First-principles data

We ran DFT-r2SCAN on hexagonal ZrPdGe (zirconium palladium germanide) in P-62m and found that its ΔE_f is -0.91 eV atom⁻¹. When cubic NiRuAl2 intermetallic in Fm-3m is calculated with DFT-r2SCAN, the ΔE_f is -0.73 eV atom⁻¹. When monoclinic BaCrF4 (barium chromium fluoride) in C2/m is calculated with r2SCAN+U, the ΔE_f is -3.44 eV atom⁻¹. When Cu2Te (phase not stated) is measured, the formation enthalpy is -10 kcal/mol (298 K). We ran rev-vdW-DF2 on antifluorite copper(I) telluride and found that its ΔE_f is 0.14 eV atom⁻¹. When cubic PbCrO3 (lead chromium oxide) in Fd-3m is calculated with DFT-r2SCAN, the ΔE_f is -1.70 eV atom⁻¹. We ran DFT-r2SCAN on cubic RuRhIn2 intermetallic in Fm-3m (treated as non-magnetic) and found that its ΔE_f is -0.29 eV atom⁻¹. We ran DFT-HSE06 on monoclinic Cu2TiO3 (copper titanium oxide) in C2/m and found that its ΔE_f is -1.79 eV atom⁻¹. As measured, EuOCl (P4/nmm) has a formation enthalpy of -903.4 kJ/mol, or -3.121 eV/atom (solution calorimetry in 1.000 N HCl). When rhombohedral europium oxychloride in R-3m is calculated with DFT-r2SCAN, the ΔE_f is -2.87 eV atom⁻¹. When rhombohedral Li2EuIn2Ge2 (lithium europium indium germanide) in R-3m is calculated with r2SCAN+rVV10, the ΔE_f is -0.48 eV atom⁻¹. When tetragonal Cs3AgF6 (cesium silver fluoride) in I4/mmm is calculated with r2SCAN+rVV10, the ΔE_f is -2.34 eV atom⁻¹. We ran DFT-r2SCAN on NaCuMg3Se4 in Pmm2 and found that its ΔE_f is -1.16 eV atom⁻¹. When tetragonal Ba2LaSc3O8 (barium lanthanum scandium oxide) in P4/mmm is calculated with DFT-PBE, the ΔE_f is -3.30 eV atom⁻¹. We ran r2SCAN+D3 on Lu3Al5C6 in P3m1 and found that its ΔE_f is -0.51 eV atom⁻¹. We ran DFT-r2SCAN on trigonal FeRh8 intermetallic in P-3m1 and found that its ΔE_f is -0.01 eV atom⁻¹. We ran DFT-r2SCAN on orthorhombic Mn6BeB2H in Fmmm and found that its ΔE_f is -0.15 eV atom⁻¹. We ran DFT-r2SCAN on CaTi2O5 in P-1 and found that its ΔE_f is -3.40 eV atom⁻¹.